{"formula": "trigonal Ta2WCo9", "sg": "P-3m1, No. 164", "xc": "SevenNet-l3i5 (machine-learned potential)", "V/N [Å^3/atom]": 11.9}
{"formula": "PbSn", "sg": "Pm-3m", "xc": "PET-OMat-S (machine-learned potential)", "V/N [Å^3/atom]": 30.6}
{"formula": "tetragonal Cs2LiInCl6", "sg": "P4/mmm, No. 123", "experiment": "Cs2LiInCl6 (R-3m): volume = 28.02 Å³/atom (diffraction)", "xc": "DFT (PBE)", "V/N [Å^3/atom]": 30.6}
{"formula": "trigonal La2O2Se", "sg": "P-3m1, No. 164", "experiment": "volume = 20.44 Å³/atom (diffraction)", "xc": "r2SCAN meta-GGA", "V/N [Å^3/atom]": 20.7}
{"formula": "rhombohedral Zn2AsI", "sg": "R3m, No. 160", "xc": "DFT (PBEsol)", "V/N [Å^3/atom]": 26.8}
{"formula": "orthorhombic SiGe", "sg": "Imm2, No. 44", "case": "(001) in-plane biaxial strain of +2%", "xc": "GFN1-xTB (tight binding)", "V/N [Å^3/atom]": 23.7}
{"formula": "trigonal ZnCl2", "sg": "P-3m1, No. 164", "experiment": "ZnCl2 (P21/c): volume = 25.10 Å³/atom (diffraction)", "xc": "DFT-LDA", "V/N [Å^3/atom]": 19.7}
{"formula": "hexagonal MnNiP", "sg": "P-62m, No. 189", "case": "(0001) in-plane biaxial strain of -1.2%", "xc": "DFT-LDA", "V/N [Å^3/atom]": 10.5}